First-principles data

Q: What does MACE-MPA-0 (machine-learned potential) give for WSe3 [Im-3] (-1% biaxial strain in the (001) plane)?
A: The energy relative to the unstrained cell is 1.315 meV/atom and the mean in-plane stress, positive in tension is -1.067 GPa.

Task: estimate the DFT-HSE06 result for tetragonal K2SrTa2O7 [I4/mmm, No. 139].
Answer: calculated smallest direct gap 4.034 eV

Q: What does DFT-PBEsol give for Ti2CSi [P63/mmc] (+1% biaxial strain in the (0001) plane)?
A: The density of states within about 0.2 eV of the Fermi level is 0.378 states/eV per atom, the energy relative to the unstrained cell is 2.658 meV/atom and the mean in-plane stress, positive in tension is 3.269 GPa.

Task: estimate the DFT-HSE06 result for IrBiS [P213].
Answer: volume 19.3 Å³ per atom

Q: What does PET-MAD-S 1.6 (machine-learned potential) give for TaRuCu [I4mm]?
A: The formation energy is -0.18 eV per atom.

Task: estimate the DFT (LDA) result for In3N2P [P3m1] (+3% uniaxial strain along [11-20]).
Answer: density of states within about 0.4 eV of the Fermi level 0.076 states/eV per atom

When KErTe2 (R-3m) is measured, the volume is 34.06 Å³/atom (diffraction).
Task: estimate the DFT-r2SCAN result for rhombohedral KErTe2 [R-3m, No. 166] (remark: doubtful: the cell isn't fully relaxed).
Answer: volume 35.5 Å³ per atom

Q: What does OFR2 give for Ba2AuCuAl6 [R-3m]?
A: The calculated band gap is 0.00 eV.

Task: estimate the DFT-r2SCAN result for cubic TaMn4Pt [F-43m, No. 216].
Answer: formation energy 0.08 eV per atom

Q: What does r²SCAN+rVV10 give for tetragonal Fe5NiGa2 [I4/mmm, No. 139] (biaxially strained by -3% in the (100) plane)?
A: The density of states within about 0.2 eV of the Fermi level is 0.502 states/eV per atom, the spin polarisation near the Fermi level is -62.80 %, the largest spin moment on one atom is 2.632 μB, the energy relative to the unstrained cell is 27.71 meV/atom and the mean in-plane stress, positive in tension is -13.13 GPa.

Q: What does DD-PBE0 give for monoclinic PbCdBr2I2 [C2/m, No. 12]?
A: The calculated smallest direct gap is 4.032 eV.

Q: What does rigid-ion Morse (force field) give for ErAlO3 [R-3c]?
A: The volume is 10.2 Å³ per atom.

Q: What does TM give for tetragonal LiIn2SbTe2 [I-4m2, No. 119] (biaxially strained by +1.5% in the (110) plane)?
A: The volume is 33.3 Å³ per atom.

Task: estimate the MACE-MPA-0 (machine-learned potential) result for tetragonal TaNbCo2Si2 [P-4m2, No. 115] (biaxially strained by -1.5% in the (001) plane).
Answer: energy relative to the unstrained cell 6.450 meV/atom and mean in-plane stress, positive in tension -4.541 GPa

Task: estimate the DFT-HSE06 result for LaMn2Ga2 [I4/mmm] (remark: not the ground state).
Answer: elastic constant C13 48.65 GPa, elastic constant C33 94.80 GPa, elastic constant C44 54.82 GPa, largest spin moment on one atom 4.419 μB, Poisson's ratio (Hill average) 0.227 and longitudinal speed of sound in a polycrystal 4.564 km/s

Q: What does AK13 give for rhombohedral Na2Li2CaP2 [R-3m, No. 166] (remark: doubtful)?
A: The hole mass (harmonic mean over directions) is 0.695 m_e.

Q: What does HISS give for orthorhombic GeSi5C2 [Pmm2, No. 25] (remark: doubtful)?
A: The calculated band gap is 0.47 eV.

Q: What does DFT (LDA) give for trigonal SrZrP2O8 [P-3m1, No. 164]?
A: The elastic constant C13 is 39.80 GPa, the elastic constant C33 is 115.1 GPa, the elastic constant C44 is 52.44 GPa, the Poisson's ratio (Hill average) is 0.274, the longitudinal speed of sound in a polycrystal is 6.249 km/s and the transverse speed of sound in a polycrystal is 3.487 km/s.

Measurements on SiC (cubic, F-43m) find a smallest direct gap of 6.0 eV (300 K).
Task: estimate the DFT-HSE06 result for orthorhombic carborundum (SiC) [Imm2, No. 44].
Answer: calculated smallest direct gap 2.523 eV

Task: estimate the DFT-HSE06 result for hexagonal PtIr2Cu3 [P-6m2, No. 187] ((0001) biaxial strain, ε_∥ = +2.25%, ε_⊥ = 0).
Answer: lowest optical phonon at the zone centre (negative if imaginary) 37.53 cm⁻¹

Task: estimate the optB86b-vdW result for orthorhombic BaSrO4 [Cmmm, No. 65] (remark: doubtful: it includes the strain energy of another functional's geometry).
Answer: energy of mixing from BaO2 and SrO2 in the I4/mmm structure 27.57 meV/atom

Q: What does DFT-HSE06 give for monoclinic In4NP2As [Pm, No. 6]?
A: The formation energy is -0.13 eV per atom.

Task: estimate the DFT-PBEsol result for tetragonal TaAgCu2 [P4/mmm, No. 123].
Answer: bulk modulus 162 GPa

Task: estimate the HISS+SOC result for Ag3Te [Pm-3m].
Answer: density of states within about 0.2 eV of the Fermi level 0.139 states/eV per atom